Simulation summary

Formula & Symmetry & Case & Functional & Remark & Result & experiment \\
\hline
hexagonal TiSiC$_2$ & P6$_3$mc & - & SevenNet-l3i5+D3(BJ) (machine-learned potential) & - & G$_{Hill}$ 53.88 GPa; Young's modulus (Voigt–Reuss–Hill average) 145.8 GPa; stiffness matrix element C11 271.3 GPa; stiffness matrix element C12 115.0 GPa; stiffness matrix element C13 113.6 GPa; stiffness matrix element C33 262.9 GPa & - \\
PbCdS2 & R-3m & on the lattice of PbZnS2 & DFT (PBEsol) & - & G$_{Hill}$ 34.75 GPa; Young's modulus (Voigt–Reuss–Hill average) 94.51 GPa; stiffness matrix element C11 157.5 GPa; stiffness matrix element C12 81.29 GPa; stiffness matrix element C13 97.34 GPa & - \\
trigonal Co$_2$Ag$_2$AlAs & P3m1 & - & PET-OMat-S (machine-learned potential) & - & G$_{Hill}$ 25.24 GPa; Young's modulus (Voigt–Reuss–Hill average) 69.33 GPa; stiffness matrix element C11 173.1 GPa; stiffness matrix element C12 92.39 GPa; stiffness matrix element C13 73.65 GPa; stiffness matrix element C33 83.08 GPa & - \\
LiNbF3 & P63/mmc & - & PET-OMat-S (machine-learned potential) & - & G$_{Hill}$ 12.31 GPa; Young's modulus (Voigt–Reuss–Hill average) 33.78 GPa; stiffness matrix element C11 56.01 GPa; stiffness matrix element C12 35.11 GPa; stiffness matrix element C13 28.84 GPa; stiffness matrix element C33 110.0 GPa & - \\
zinc-blende InSb & F-43m & - & DFT (PBEsol) & - & G$_{Hill}$ 20.83 GPa; Young's modulus (Voigt–Reuss–Hill average) 53.84 GPa; stiffness matrix element C11 61.66 GPa; stiffness matrix element C12 34.01 GPa; stiffness matrix element C44 27.42 GPa; isotropic Poisson ratio (VRH) 0.292 & shear modulus 24.2 GPa (zincblende, isotropic polycrystal average), Young's modulus 61.9 GPa (zincblende, isotropic polycrystal average), C11 67.2 GPa (single crystal, 298 K, adiabatic), C12 35.9 GPa, C44 30.2 GPa (cubic, single crystal, 298 K), Poisson's ratio 0.298 (isotropic average of measured elastic constants) \\
tetragonal Ba$_2$LiGaO$_4$ & P4/mmm & - & SevenNet-0 (machine-learned potential) & - & G$_{Hill}$ 32.91 GPa; Young's modulus (Voigt–Reuss–Hill average) 86.12 GPa; stiffness matrix element C11 127.1 GPa; stiffness matrix element C12 54.46 GPa; stiffness matrix element C13 49.30 GPa; stiffness matrix element C33 114.7 GPa & - \\
Al2AsSb & R3m & - & PET-OMat-S (machine-learned potential) & - & G$_{Hill}$ 32.46 GPa; Young's modulus (Voigt–Reuss–Hill average) 81.82 GPa; stiffness matrix element C11 104.7 GPa; stiffness matrix element C12 34.60 GPa; stiffness matrix element C13 29.56 GPa; stiffness matrix element C33 115.1 GPa & - \\
Ta2Mo4CN5 & P3m1 & - & PET-OMat-S (machine-learned potential) & - & G$_{Hill}$ 196.3 GPa; Young's modulus (Voigt–Reuss–Hill average) 491.7 GPa; stiffness matrix element C11 507.8 GPa; stiffness matrix element C12 202.9 GPa; stiffness matrix element C13 220.4 GPa; stiffness matrix element C33 711.7 GPa & - \\
Cs2NaYCl6 & Fm-3m & - & DFT (PBE) & - & G$_{Hill}$ 9.81 GPa; Young's modulus (Voigt–Reuss–Hill average) 24.88 GPa; stiffness matrix element C11 33.97 GPa; stiffness matrix element C12 9.84 GPa; stiffness matrix element C44 8.54 GPa & - \\
trigonal CeCuSiH & P-3m1 & - & DFT (PBE) & doubtful & G$_{Hill}$ 67.44 GPa; Young's modulus (Voigt–Reuss–Hill average) 163.0 GPa; stiffness matrix element C11 210.9 GPa; stiffness matrix element C12 58.68 GPa; stiffness matrix element C13 53.32 GPa; stiffness matrix element C33 118.2 GPa & - \\
orthorhombic indium(II) telluride (InTe) & Immm & - & PET-OMAD-S (machine-learned potential) & - & G$_{Hill}$ 21.34 GPa; Young's modulus (Voigt–Reuss–Hill average) 55.68 GPa; highest Gamma-point phonon wavenumber of the calculated cell 167.6 1/cm; isotropic Poisson ratio (VRH) 0.304; longitudinal acoustic velocity (polycrystalline average) 3.305 km s⁻¹; aggregate shear-wave velocity V$_S$ 1.752 km s⁻¹ & - \\
orthorhombic ZrWGe & Ima2 & - & PET-OMAD-S (machine-learned potential) & - & G$_{Hill}$ 85.76 GPa; Young's modulus (Voigt–Reuss–Hill average) 221.6 GPa & - \\
hexagonal boron monophosphide (BP) & P-6m2 & - & r2SCAN+rVV10 & - & G$_{Hill}$ 46.81 GPa; Young's modulus (Voigt–Reuss–Hill average) 115.3 GPa; stiffness matrix element C11 417.4 GPa; stiffness matrix element C12 110.9 GPa; stiffness matrix element C13 -1.13 GPa & BP (F-43m): shear modulus 136 GPa, Young's modulus 324 GPa \\
cubic antiperovskite Ca$_3$NSb & - & - & DFT-LDA & - & G$_{Hill}$ 56.82 GPa; Young's modulus (Voigt–Reuss–Hill average) 133.6 GPa; stiffness matrix element C11 149.1 GPa; stiffness matrix element C12 28.31 GPa; stiffness matrix element C44 54.57 GPa & - \\
tetragonal La$_6$AlPb & P4/mmm & - & PET-OMat-S (machine-learned potential) & - & G$_{Hill}$ 17.68 GPa; Young's modulus (Voigt–Reuss–Hill average) 45.93 GPa; stiffness matrix element C11 51.20 GPa; stiffness matrix element C12 30.92 GPa; stiffness matrix element C13 31.21 GPa; stiffness matrix element C33 54.35 GPa & - \\
tetragonal VGeO$_4$ & I4$_1$md & - & PET-OMat-S (machine-learned potential) & - & G$_{Hill}$ 118.1 GPa; Young's modulus (Voigt–Reuss–Hill average) 300.5 GPa; stiffness matrix element C11 447.1 GPa; stiffness matrix element C12 24.54 GPa; stiffness matrix element C13 156.8 GPa; stiffness matrix element C33 423.5 GPa & - \\